{"formula": "Ca₄S₃Se", "sg": "P4/mmm, tetragonal", "case": "at 0.5 GPa", "xc": "DFT (r2SCAN)", "static permittivity": 10.9}
{"formula": "Sc₃InN₄", "sg": "P4/mmm, tetragonal", "xc": "TASK", "calculated band gap [eV]": 1.19}
{"formula": "BaLaTe₂", "sg": "R-3m, rhombohedral", "case": "(0001) in-plane biaxial strain of +1%", "xc": "DFT (r2SCAN)", "remark": "without LO-TO splitting", "top optical phonon [cm-1]": 132}
{"formula": "Cs2SrPb2Se4", "sg": "C2/m", "xc": "SevenNet-l3i5 (machine-learned potential)", "remark": "without LO-TO splitting", "top optical phonon [cm-1]": 173}
{"formula": "Na2CdGeTe2Se2", "sg": "C2", "xc": "DFT (PBEsol)", "hole mass (harmonic mean over directions) [m_e]": 1.416, "shear modulus (Hill average) [GPa]": 10.84, "Young's modulus (Hill average) [GPa]": 28.82, "Poisson's ratio (Hill average)": 0.329, "longitudinal speed of sound in a polycrystal [km/s]": 2.965}
{"formula": "V₂MoS₅Te", "sg": "P3m1, trigonal", "xc": "r2SCAN+D3(BJ)", "net moment [μB/atom]": 0.21}
{"formula": "MgRh2Si", "sg": "Fm-3m", "xc": "PET-OMAD-S (machine-learned potential)", "remark": "without LO-TO splitting", "top optical phonon [cm-1]": 357}
{"formula": "Cd₂Al₂Se₅", "sg": "P-3m1, trigonal", "xc": "SCAN", "remark": "doubtful: it includes the strain energy of another functional's geometry", "energy of formation [eV/atom]": -0.78}
{"formula": "half-Heusler VFeSb", "case": "at 2.5 GPa", "xc": "DFT (r2SCAN)", "volume [Å³/atom]": 15.6}
{"formula": "MgCu₂SiS₄", "sg": "I-42m, tetragonal", "case": "(001) in-plane biaxial strain of +1.5%", "experiment": "unstrained MgCu2SiS4 (Pmn21): volume 18.83 Å³/atom (293 K, diffraction)", "xc": "DFT-LDA", "volume [Å³/atom]": 18.0}
{"formula": "LaSr₄", "sg": "R-3m, rhombohedral", "xc": "DFT (PBEsol)", "remark": "without LO-TO splitting", "top optical phonon [cm-1]": 106}
{"formula": "M'-LuTaO4", "sg": "P2/c", "xc": "LAK", "calculated smallest direct gap [eV]": 5.162}
{"formula": "AlHI", "sg": "Immm, orthorhombic", "case": "lattice fixed to that of InHI", "xc": "M05-2X", "calculated band gap [eV]": 4.18}
{"formula": "TaMoIr10", "sg": "C2/m", "xc": "DFT (r2SCAN)", "energy of formation [eV/atom]": -0.34}
{"formula": "SiGe5P8", "sg": "Cc", "xc": "DFT (PBEsol)", "remark": "without LO-TO splitting", "top optical phonon [cm-1]": 502}
{"formula": "Pd₂AgSn₂", "sg": "P-3m1, trigonal", "xc": "hybrid DFT (HSE06)", "volume [Å³/atom]": 19.8}
{"formula": "Hf6Nb2CrIn3", "sg": "Cmmm", "xc": "PET-OMat-S (machine-learned potential)", "remark": "without LO-TO splitting", "top optical phonon [cm-1]": 188}
{"formula": "Cu₇Si", "sg": "Fm-3m, cubic", "case": "ε = +1% along [110], all other strain components zero", "xc": "hybrid DFT (HSE06)", "lowest optical phonon at the zone centre (negative if imaginary) [cm⁻¹]": 77.04}
{"formula": "SrCaAgSb", "sg": "F-43m, cubic", "xc": "DFT (r2SCAN)", "volume [Å³/atom]": 29.1}
{"formula": "LaGe", "sg": "P2₁/m, monoclinic", "xc": "hybrid DFT (HSE06)", "density of states within about 0.4 eV of the Fermi level [states/eV per atom]": 0.604, "highest zone-centre vibration of the computed cell [cm⁻¹]": 178.7}
{"formula": "A15 V₃Ir", "sg": "Pm-3n, cubic", "case": "(111) in-plane biaxial strain of +3.6%", "experiment": "unstrained V3Ir (Pm-3n): volume 13.70 Å³/atom (diffraction)", "xc": "hybrid DFT (HSE06)", "volume [Å³/atom]": 13.8}
{"formula": "YLuAl2", "sg": "P4/mmm", "xc": "r2SCAN+SOC", "density of states within about 0.4 eV of the Fermi level [states/eV per atom]": 0.398, "energy of mixing from YAl and LuAl in the Pm-3m structure [meV/atom]": 10.16}
{"formula": "BaNiSn₃", "sg": "I4mm, tetragonal", "xc": "MACE-MPA-0 (machine-learned potential)", "volume [Å³/atom]": 26.4}
{"formula": "Cs₂OsO₂F₄", "sg": "C2/m, monoclinic", "xc": "DFT (PBEsol)", "remark": "doubtful", "static permittivity": 8.6}